{"compound": "orthorhombic K3SbS4", "system": "ε_biax = +1% in the (001) plane", "method": "DFT (PBE)", "volume per atom [Å³/atom]": 31, "experimental value": "unstrained K3SbS4 (Cmc21): volume = 29.12 Å³/atom (diffraction)"}
{"compound": "HfZrSi2O8", "space_group": "I-4m2", "system": "+0.5% biaxial strain in the (110) plane", "method": "PET-OMat-S (machine-learned potential)", "volume per atom [Å³/atom]": 11}